Computed values

formula & symmetry & system & method & remark & result & measured \\
\hline
rock-salt HfN & Fm-3m & Sb substituting for Hf, 1 in 27 & r2SCAN & - & cell length a 4.541 Å; ⟨d⟩ from the doped site to its 6 NNs 2.322 Å; relative change in volume per atom 1.085 % & - \\
tetragonal Sr$_3$Ta$_2$O$_7$ & I4/mmm, tetragonal & Bi incorporated on the Ta sublattice, sublattice concentration 1/4 & PBEsol & - & substitution energy E$_{sub}$ 4.33 eV & - \\
La3InSn3 & C2/m & (100) surface, 11.4 Å film & PBEsol & - & mean density of states in a window of roughly ±0.2 eV centred on E$_F$ 0.849 states/eV per atom & - \\
Mo3Te4 & R-3 & - & HSE06 & doubtful & calculated highest occupied to lowest unoccupied eigenvalue gap 0.137 eV & - \\
FrCu3S2 & P-3m1 & neutral Cu interstitial, 36-atom cell & r2SCAN & - & maximum host-atom displacement Δr$_{max}$ 0.392 Å & - \\
cinnabar mercuric telluride & - & Mo incorporated on the Hg sublattice, sublattice concentration 1/12 & HSE06 & doubtful: the moment doesn't fit the electron count, so bands are partly filled on this k-mesh & calculated largest E$_g$ near the Fermi energy 0.669 eV; calculated highest occupied to lowest unoccupied eigenvalue gap 0.000 eV; total spin magnetic moment of the cell 2.5 μ_B; maximum atom-resolved spin moment 2.325 μ_B & undoped HgTe (phase not stated): band gap = 0.0 eV (zero-gap material) \\
tetragonal RbKLi$_2$Se$_2$ & P4mm, tetragonal & - & HSE12 & - & calculated largest E$_g$ near the Fermi energy 3.708 eV; calculated highest occupied to lowest unoccupied eigenvalue gap 3.708 eV & - \\
orthorhombic Ga$_4$NPAs$_2$ & Pmm2, orthorhombic & Sb incorporated on the P sublattice, sublattice concentration 1/4 & OFR2 & doubtful: it includes the strain energy of another functional's geometry & substitution energy E$_{sub}$ 0.81 eV & - \\
BaCo$_2$N$_2$ & - & (101)-oriented film, approximately 8 Å thick, indexed in the ordered unit cell, with Cu on the outermost Co sites & BEEF-vdW & - & mean density of states in a window of roughly ±0.2 eV centred on E$_F$ 0.501 states/eV per atom; DOS spin polarization near E$_F$ -24.85 %; maximum atom-resolved spin moment 0.862 μ_B & - \\
Heusler MnRu$_2$Ga & Fm$\bar{3}$m, cubic & - & SOGGA & not the ground state; doubtful: it includes the strain energy of another functional's geometry & ΔH$_f$ -0.24 eV/atom & - \\
orthorhombic chromium monoboride (100) & - & 4.3 Å thick film & HISS & - & calculated E$_g$ 0.00 eV & bulk CrB (orthorhombic, Bf type, Cmcm): band gap = 0 eV (metallic, no gap) \\
cubic HfGe (001) & Fm$\bar{3}$m, cubic & 5.4 Å thick film & WC & - & calculated E$_g$ 0.00 eV & bulk HfGe (Pnma): band gap = 0 eV (metallic, no gap) \\